{"compound": "antifluorite Li2S", "space_group": "Fm-3m", "system": "6 GPa", "method": "GW (G0W0@PBE)", "computed direct band gap [eV]": 6.702}
{"compound": "zinc-blende AlAs", "space_group": "F-43m", "method": "optB86b-vdW", "computed direct band gap [eV]": 1.857, "measured": "smallest direct gap = 3.02 eV"}
{"compound": "hexagonal La2O2S", "method": "HSE06@PBE", "computed direct band gap [eV]": 4.844}
{"compound": "perovskite KZnF3", "space_group": "Pm-3m", "method": "HSE06@PBE", "computed direct band gap [eV]": 7.902}
{"compound": "zinc-blende ZnSe", "system": "uniaxial ε_[001] = -2.4%, ε⊥ = 0", "method": "GGA-PBEsol", "computed direct band gap [eV]": 1.278, "measured": "unstrained ZnSe (F-43m): band gap = 2.8 eV (0 K)"}
{"compound": "hexagonal diamond Si", "space_group": "P63/mmc", "system": "+3% biaxial strain in the (0001) plane", "method": "HSE06@PBE", "computed direct band gap [eV]": 1.111, "measured": "unstrained Si (phase not stated): smallest direct gap = 3.4 eV (4.2 K, at the Γ point)"}
{"compound": "rock-salt KF", "method": "AM05", "computed direct band gap [eV]": 6.185, "measured": "band gap = 10.9 eV (rocksalt, 80 K, direct, Γ15(3/2)-Γ1 interband threshold, optical absorption)"}
{"compound": "AlSb", "space_group": "F-43m", "system": "at 0.5 GPa", "method": "GW (G0W0@PBE)", "computed direct band gap [eV]": 2.418, "measured": "AlSb (F-43m) at ambient pressure: smallest direct gap = 2.3 eV"}
{"compound": "ordered Sc0.5In0.5N", "space_group": "R-3m", "system": "biaxially strained by +2.4% in the (10-10) plane", "method": "GGA-PBE", "computed direct band gap [eV]": 2.179}
{"compound": "cubic CdTe", "system": "1 GPa", "method": "PBE+D3", "computed direct band gap [eV]": 0.818, "measured": "CdTe (F-43m) at ambient pressure: band gap = 1.5 eV (single crystal, 300 K, photoacoustic absorption edge)"}
{"compound": "rubidium scandium sulfide RbScS2", "space_group": "R-3m", "method": "HSE", "computed direct band gap [eV]": 3.728}
{"compound": "ordered In0.5Al0.5P", "space_group": "P-4m2", "system": "+1.6% axial strain in the [110] direction", "method": "GGA-PBEsol", "computed direct band gap [eV]": 1.584, "measured": "In0.5Al0.5P (alloy, F-43m): smallest direct gap = 2.61 eV (film, 6e+17 carriers per cm³, p-type cladding layer in laser structure, photoreflectance)"}
{"compound": "2H-AlN", "system": "+1.2% axial strain in the [1-100] direction", "method": "GW (G0W0@PBE)", "computed direct band gap [eV]": 5.675, "measured": "unstrained AlN (wurtzite, P63mc): band gap = 6.28 eV (300 K)"}
{"compound": "3C-SiC", "space_group": "F-43m", "system": "3 GPa", "method": "GW (G0W0@PBE)", "computed direct band gap [eV]": 5.641, "measured": "SiC (cubic, F-43m) at ambient pressure: smallest direct gap = 6.0 eV (300 K)"}
{"compound": "2H-LiNbS2", "space_group": "P63/mmc", "method": "GGA-PBEsol", "computed direct band gap [eV]": 1.617}
{"compound": "SiO2", "space_group": "Cc", "method": "GGA-PBEsol", "computed direct band gap [eV]": 5.603, "measured": "SiO2 (P42/mnm): optical gap = 8.75 eV (single crystal, 290 K, optical absorption threshold)"}